Computed values

Q: What does r2SCAN meta-GGA give for Ag5Li3 (P4/mmm) (at 9 GPa)?
A: The a-axis length is 2.869 Å, the c is 14.53 Å, the density is 7.776 g/cm3, the mean distance to the closest neighbouring atom is 2.684 Å, the shortest Li–neighbor distance in the first coordination shell is 2.581 Å and the largest Li–ligand distance in the first coordination shell is 2.869 Å.

Q: What does PET-OMat-S+D3(BJ) (machine-learned potential) give for half-Heusler YNiBi (F-43m) (+1% biaxial strain in the (001) plane)?
A: The min. optical phonon freq. at Γ (imag. as negative) is 146.2 1/cm.

Q: What does r2SCAN meta-GGA give for CaMg3La2Ni4 (C222, #21) (lattice parameters set to CaMg3La2Pt4 values)?
A: The mean distance to the closest neighbouring atom is 2.716 Å and the average Ni-site bond length (9 nearest neighbors) is 2.962 Å.

Q: What does DFT (PBEsol) give for Au2TeS (Cmc21)?
A: The density is 9.811 g/cm3, the c is 8.086 Å and the mean radius of the first coordination shell around the gold site is 2.771 Å.

Task: estimate the LAK result for KBiNb2O6 (I-42m, #121).
Answer: electronic DOS in a window of about ±0.2 eV centered on the Fermi energy 0.352 states/eV per atom

Q: What does r2SCAN meta-GGA give for Sb2AsTe (C2/m) (+3% shear strain between [010] and [100])?
A: The electronic DOS in a window of about ±0.4 eV centered on the Fermi energy is 0.542 states/eV per atom, the energy relative to the unstrained structure is 1.496 meV/atom and the shearing stress is 0.594 GPa.

Task: estimate the r2SCAN meta-GGA result for CsSnSbBr6 (P312, #149).
Answer: formation enthalpy -1.16 eV atom⁻¹

Q: What does PBEsol+DMFT give for Hf5Mn4Cu (P4/mmm) (+2.4% uniaxial strain along [110], other dimensions held)?
A: The long-time d-shell moment in the paramagnet (maximum over sites) is 0.887 μB, the largest instantaneous d-shell moment m_inst is 2.090 μB and the m*/m_band is 1.517.

Task: estimate the RPA@r2SCAN result for YV2Co2 (I4/mmm, #139) (remark: doubtful: it includes the strain energy of another functional's geometry).
Answer: formation enthalpy -0.09 eV atom⁻¹

Task: estimate the DFT (PBEsol) result for CoAu4Cu5 (P3m1).
Answer: theoretical electronic band gap 0.00 eV

Q: What does DFT (PBEsol) give for MnRh2Al (P4/mmm, #123)?
A: The net spin moment is 1.02 μB/atom.

In the lab, CoPt3 (Pm-3m) shows a volume of 14.06 Å³/atom (diffraction).
Task: estimate the SevenNet-0 (machine-learned potential) result for CoPt3 (P4/nmm).
Answer: V/N 14.7 Å^3/atom

Task: estimate the DFT (PBEsol) result for NaSrSbCl6 (P312, #149) (lattice parameters set to NaCaSbCl6 values) (remark: doubtful).
Answer: conduction-band effective mass 1.93 m_e

Task: estimate the LDA (VWN) result for CsBrI6 (C2/m, #12).
Answer: theoretical electronic band gap 0.55 eV

Task: estimate the r2SCAN meta-GGA result for MnFe3PtNi3 (Imm2) (+1% biaxial strain in the (001) plane, other dimensions held).
Answer: electronic DOS in a window of about ±0.2 eV centered on the Fermi energy 0.604 states/eV per atom, degree of spin polarisation around E_F -53.18 %, largest atomic spin magnetic moment 3.738 μB, energy relative to the unstrained structure 2.815 meV/atom and average in-plane stress (tensile positive) 3.584 GPa

Q: What does r2SCAN+SOC give for MgLuAg2 (P4/mmm, #123)?
A: The electronic DOS in a window of about ±0.2 eV centered on the Fermi energy is 0.476 states/eV per atom and the Fermi-surface average of v_F is 7.193 10⁵ m/s.

Task: estimate the DFT-LDA result for TlAlPAs (I41md) (on the lattice of ScAlPAs).
Answer: theoretical electronic band gap 0.00 eV

Task: estimate the AM05 result for ZrMoSi (Pnma).
Answer: electronic DOS in a window of about ±0.4 eV centered on the Fermi energy 0.485 states/eV per atom

Task: estimate the PBEsol+SOC result for Co2PtCu (Pmmm, #47).
Answer: net spin moment 0.93 μB/atom

Task: estimate the HSE06 hybrid DFT result for NaYIn2Br6 (R3, #146).
Answer: theoretical min. direct gap 4.339 eV

Q: What does r2SCAN meta-GGA give for Mg2PSb3 (Cmc21, #36)?
A: The formation enthalpy is -0.09 eV atom⁻¹.

Q: What does DFT (PBEsol) give for VMoPd8 (P4/m, #83)?
A: The electronic DOS in a window of about ±0.2 eV centered on the Fermi energy is 0.911 states/eV per atom, the G_Hill is 86.98 GPa, the modulus of elasticity (Hill average) is 231.1 GPa, the elastic tensor component C11 is 323.5 GPa, the elastic tensor component C12 is 153.4 GPa and the elastic tensor component C13 is 191.9 GPa.

Task: estimate the rVV10 result for V5CuFe4 (P4/mmm, #123).
Answer: electronic DOS in a window of about ±0.2 eV centered on the Fermi energy 1.204 states/eV per atom, degree of spin polarisation around E_F 19.48 %, G_Hill 65.29 GPa, modulus of elasticity (Hill average) 177.1 GPa, elastic tensor component C11 297.4 GPa and elastic tensor component C12 130.4 GPa

Q: What does r2SCAN meta-GGA give for Ta2RuPt (Cmmm, #65) (lattice parameters set to V2RuPt values)?
A: The mean distance to the closest neighbouring atom is 2.607 Å and the average Ta-site bond length (12 nearest neighbors) is 2.700 Å.

Task: estimate the r2SCAN meta-GGA result for Ti5Ru6 (Immm) (+2% biaxial strain in the (100) plane).
Answer: V/N 15.4 Å^3/atom

Q: What does DFT (PBEsol) give for BaSc2FeO6 (R-3, #148) (under +2.25% shear between [0001] and [1-100])?
A: The net spin moment is 0.20 μB/atom.

Task: estimate the r2SCAN meta-GGA result for LaCe2Sn3Bi6 (C2/m, #12) (uniaxially strained by +1% along [010]).
Answer: largest La–ligand distance in the first coordination shell 3.583 Å and mean lateral strain ε_lat -0.335 %

Q: What does DFT (PBEsol) give for Hf3Pt (Pm-3n, #223)?
A: The formation enthalpy is -0.55 eV atom⁻¹.

Task: estimate the r2SCAN meta-GGA result for VNiBi (P63/mmc) (remark: not the ground state; doubtful).
Answer: G_Hill 30.02 GPa, modulus of elasticity (Hill average) 81.92 GPa, ω_max(Γ) of the simulation cell 208.0 1/cm, VRH Poisson's ratio 0.364, longitudinal sound speed in the polycrystalline material 3.682 km/s and transverse sound velocity v_t of the polycrystalline aggregate 1.700 km/s

Task: estimate the HSE06 hybrid DFT result for TlAu2Sb (P4/mmm, #123) (remark: doubtful: it includes the strain energy of another functional's geometry).
Answer: formation enthalpy 0.04 eV atom⁻¹

Task: estimate the HSE03 result for Ag8In3Sn (R3m) (on the lattice of Cu8In3Sn).
Answer: theoretical electronic band gap 0.00 eV

Q: What does HSE06 hybrid DFT give for BaHfSb2O8 (C2/m, #12) (remark: doubtful)?
A: The directionally averaged hole effective mass (harmonic mean) is 3.780 m_e.